Computed values

Cd3Zn2Se2Te3 (R3m); PET-OMat-S (machine-learned potential) (remark: without LO-TO splitting); highest phonon wavenumber at q = 0 (without LO–TO splitting): 205 1/cm
Er₂BiTe (R3̄m), under 1.5 GPa; HSE06; calculated bandgap: 0.00 eV
AlGa3N2AsSb (Pmm2); SCAN; near-Fermi-level density of states (DOS, window half-width ≈ 0.4 eV): 0.177 states/eV per atom
TaNbRu₄Ni₂ (I4/mmm); optB86b-vdW; near-Fermi-level density of states (DOS, window half-width ≈ 0.2 eV): 0.855 states/eV per atom
Al₄AsSb₃ (P3m1), uniaxial strain ∥ [0001]: +3%; PBE0; calculated bandgap: 1.55 eV
D022 HfAl₃ (I4/mmm); HISS; near-Fermi-level density of states (DOS, window half-width ≈ 0.2 eV): 0.243 states/eV per atom; average Fermi velocity: 8.578 10⁵ m/s
Nd₃SrN (Pm3̄m); MACE-MPA-0 (machine-learned potential); longitudinal wave velocity of the polycrystalline aggregate: 3.612 km s⁻¹; transverse wave speed cT in a polycrystalline solid: 1.995 km s⁻¹; θD from elastic constants: 215.7 K
Mg₃Cu₆AlGa₂ (C2/m); PET-OMAD-S (machine-learned potential); formation enthalpy: -0.12 eV atom⁻¹
m-LaNbO₄, -2% isotropic strain within the (010) plane; r²SCAN (remark: without LO-TO splitting); highest phonon wavenumber at q = 0 (without LO–TO splitting): 813 1/cm; vs expt.: LaNbO4 (C2/c): highest zone-centre phonon 803 cm⁻¹ (at room temperature, by Raman spectroscopy, on a polycrystal)
TiZrInGa (P4mm); r²SCAN; calculated bandgap: 0.00 eV
MgCd₂Zn₂O₅ (R3m), +2% biaxial strain parallel to (101̄0), zero out-of-plane strain; r2SCAN+rVV10; calculated direct band gap: 0.607 eV
FeCoAl₂ (Fm3̄m); PET-OMAD-S (machine-learned potential); GH: 116.5 GPa; VRH-averaged elastic modulus E: 288.6 GPa; elastic constant C11: 296.5 GPa; elastic constant C12: 127.8 GPa; elastic constant C44: 144.7 GPa; Voigt-Reuss-Hill Poisson ratio ν_VRH: 0.239
zinc-blende BP, sheared by +4.5% between the [110] and [001] axes; PBEsol; calculated direct band gap: 2.762 eV; vs expt.: BP (F-43m): smallest direct gap 4.25 eV (film, photo- and electroreflectance)
TbFe2B2 (I4/mmm); r²SCAN (remark: doubtful: it relaxed to a cell whose proportions differ from the given one's by over 8%); cell volume per atom: 11.7 Å³ per atom
CaSF₆ (C2); PET-MAD-S 1.6+D3(BJ) (machine-learned potential) (remark: doubtful: it relaxed to a cell whose proportions differ from the given one's by over 8%; without LO-TO splitting); highest phonon wavenumber at q = 0 (without LO–TO splitting): 822 1/cm
BaPdSn (P6₃/mmc); PBEsol; formation enthalpy: -0.65 eV atom⁻¹